compound  space group  case  method  remark  result  experimental value
ordered PbS0.25Se0.5Te0.25  P2/m, #10  neutral Te_Pb (next to 1 S, 3 Se and 2 Te), supercell of 32 atoms  r²SCAN  doubtful: the cells may differ in a second way, such as a distortion that only some of them made, so their differences needn't come from the stated change  computed largest spacing between adjacent energy levels near the Fermi level 0.315 eV; computed HOMO-LUMO energy gap ΔEHL 0.315 eV  -
LaVN2  P31, #144  P_N, 1 out of 18  PBEsol  -  ΔE_sub 1.88 eV  -
(100) Ti4Co surface  I4/m, #87  14.0 Å thick film  HISS  -  near-Fermi-level density of states (DOS, window half-width ≈ 0.2 eV) 0.660 states/eV per atom  -
Mo2SSeTe2  -  neutral Se vacancy in a sheet, 36-atom cell  r²SCAN  doubtful  E_vac − E_VBM 5.31 eV  -
SrLaAgIn  F-43m  -  r2SCAN+SOC  -  near-Fermi-level density of states (DOS, window half-width ≈ 0.2 eV) 0.711 states/eV per atom; average Fermi velocity 4.116 10⁵ m/s  -
MgCu2SiS2Se2  Fmm2  (110) surface, 13.8 Å film  N12-SX  -  computed band gap Eg 2.20 eV  -
Ga3Al3PAs5  Pm, #6  neutral Va_As (site 5 of 5), supercell of 24 atoms  HSE06  -  computed largest spacing between adjacent energy levels near the Fermi level 0.372 eV; computed HOMO-LUMO energy gap ΔEHL 0.000 eV  -
Na3BiO4  I4/mmm  -  MACE-MPA-0+D3(BJ) (machine-learned potential)  -  cell volume per atom 13.1 Å^3/atom  Na3BiO4 (P2/c): volume 13.08 Å³/atom (diffraction)
MoP  P3m1, #156  K_Mo, 1 out of 18  r²SCAN  -  ΔE_sub 5.32 eV  -
Cs2In2As2O  C2/m  -  SevenNet-l3i5+D3(BJ) (machine-learned potential)  -  cell volume per atom 29.7 Å^3/atom  -
(100) ZrNbN surface  P4/nmm, #129  8.2 Å thick film  TM  -  workfunction 3.29 eV  -
B4CO4  -  slab model of the (110) surface, slab thickness of about 12 Å, surface indexed in the ordered cell  r²SCAN  -  E_vac − E_VBM 7.22 eV  -
(001) MgNiO3 surface  Pnma, #62  4.9 Å thick film  r²SCAN  -  CBM depth below vacuum 5.73 eV  -
KLiCdO2  C2/m, #12  -  r²SCAN  -  bulk modulus 55 GPa  -
Nb6PtGe  Pm-3, #200  neutral Nb_Ge, supercell of 32 atoms  r²SCAN  -  near-Fermi-level density of states (DOS, window half-width ≈ 0.4 eV) 1.027 states/eV per atom  -
(110) NaAlSe2 surface  I-42d, #122  11.7 Å thick film  MVS  -  computed band gap Eg 3.92 eV  -
SrNi4O8  R-3m  -  r²SCAN  -  near-Fermi-level density of states (DOS, window half-width ≈ 0.4 eV) 0.494 states/eV per atom; near-EF spin polarization 50.52 %; largest atomic spin magnetic moment 1.407 μ_B  -
MgPd4Sn2  R-3m  -  HSE06  -  near-Fermi-level density of states (DOS, window half-width ≈ 0.4 eV) 0.376 states/eV per atom  -
LaNiO3  Imma, #74  Zn_Ni, 1 out of 8  r²SCAN  -  near-Fermi-level density of states (DOS, window half-width ≈ 0.4 eV) 0.069 states/eV per atom; near-EF spin polarization 76.64 %; largest atomic spin magnetic moment 1.348 μ_B  -
RuRh4  I4/m  -  mBEEF  -  near-Fermi-level density of states (DOS, window half-width ≈ 0.2 eV) 1.141 states/eV per atom  -
(100) CuAl2AsSe2 surface  I-4m2, #119  7.9 Å thick film  PBEsol+D3(BJ)  -  E_vac − E_VBM 4.28 eV  -
V5RuGa2  P-4m2, #115  Nb_V (site 1 of 2), 1 out of 20  HSE06  -  near-Fermi-level density of states (DOS, window half-width ≈ 0.4 eV) 0.692 states/eV per atom  -
NbCo9Al2  P4/mmm, #123  neutral Nb_Al, 48-atom simulation cell, with respect to the elemental phases  MACE-MPA-0 (machine-learned potential)  -  formation energy 0.18 eV  -
RhSb3Se3S5  Cm, #8  -  LAK  doubtful: it includes the strain energy of another functional's geometry  heat of formation -0.23 eV per atom  -
(110) LaCu2SnSb surface  P4/nmm, #129  4.4 Å thick film  r²SCAN  doubtful: the cells may differ in a second way, such as a distortion that only some of them made, so their differences needn't come from the stated change  workfunction 4.05 eV  -
ScSbSeTe2  P1, #1  neutral Te_Sb (site 2 of 3), 30-atom simulation cell, with respect to the elemental phases  PET-OMAD-S+D3(BJ) (machine-learned potential)  -  formation energy 0.59 eV  -
HfRh3Ge2  P63/mmc, #194  neutral Rh_i, supercell of 36 atoms  PBEsol  -  near-Fermi-level density of states (DOS, window half-width ≈ 0.4 eV) 0.401 states/eV per atom  -
YInV2O8  I-4m2  Ta substituting for V (site 2 of 2), 1 in 6  HSE06  doubtful: it includes the strain energy of another functional's geometry  ΔE_sub -0.50 eV  -
YRh4Si2  P42/mnm, #136  neutral Rh_Si, 28-atom simulation cell, with respect to the elemental phases  PET-OMAD-S (machine-learned potential)  -  formation energy 2.71 eV  -
MgIn12Sn3  P4/mmm, #123  neutral Va_In (site 1 of 5), supercell of 32 atoms  r²SCAN  doubtful: the cell, or its vacuum, may be too small for this result  avg. 1NN radial relaxation around the defect (+ outward, − inward) -0.078 Å  -
AuZn5  P-62m  (10-10) surface, 16.5 Å film  PBEsol  -  surface energy per unit area 1.10 J/m2  -
WSeO6  P312  -  PBEsol  -  cell volume per atom 10.2 Å^3/atom  -